## Sn3SSe5 (P3m1)
PBE+D3(BJ) results
mean electron mass: 0.28 electron masses

## CdMg3O4 (P3m1, trigonal), +5.4% shear, axes [0001] and [11-20]
PBEsol+D3 results
mean electron mass: 0.30 electron masses

## W4S3Se5 (Pm, monoclinic), +2.4% shear, axes [010] and [001]
GFN1-xTB (tight binding) results
remark: doubtful
mean electron mass: 0.65 electron masses

## YLaAl2O6 (P-3m1, trigonal)
r2SCAN results
mean electron mass: 0.41 electron masses

## HfTi3O8 (Cm, monoclinic), (001) in-plane biaxial strain of -2.4%
GFN1-xTB (tight binding) results
remark: doubtful
mean electron mass: 2.49 electron masses

## K2NaCl3 (I4/mmm, tetragonal)
PBE+D3(BJ) results
mean electron mass: 0.44 electron masses

## cubic perovskite strontium titanate
r2SCAN results
mean electron mass: 0.60 electron masses
experimental value: electron mass = 1.8 mₑ (roughly, a density-of-states mass, at light doping, below 9 K, from the electronic specific heat, on Nb-doped single crystals)

## W4Se5Te3 (Cm)
rev-vdW-DF2 results
remark: doubtful
mean electron mass: 0.45 electron masses

## yttrium oxide (P2_1/m, monoclinic), +1.5% (010) biaxial strain, out-of-plane dimension fixed
LDA results
mean electron mass: 0.99 electron masses

## LuGaAl2O6 (C2/m, monoclinic)
PBEsol results
mean electron mass: 0.37 electron masses

## PbZnTe2 (R3m, rhombohedral)
RPBE results
mean electron mass: 0.44 electron masses

## MgCd3Zn4O8 (P3m1, trigonal), (0001) in-plane biaxial strain of +2%
PBEsol results
mean electron mass: 0.09 electron masses

## SnGe3Si2N8 (Pm), +2.4% uniaxial strain along [100]
mBJ results
mean electron mass: 0.37 electron masses

## Sc2AlN3 (P-3m1, trigonal), uniaxially strained by -1.2% along [0001]
PBEsol results
remark: doubtful: the gap is so narrow that the bands may be inverted
mean electron mass: 0.30 electron masses

## SnSi5C6 (Pm, monoclinic)
PBEsol results
mean electron mass: 0.29 electron masses

## AuBiO2 (P3m1, trigonal)
PBE+D3(BJ) results
remark: doubtful
mean electron mass: 0.69 electron masses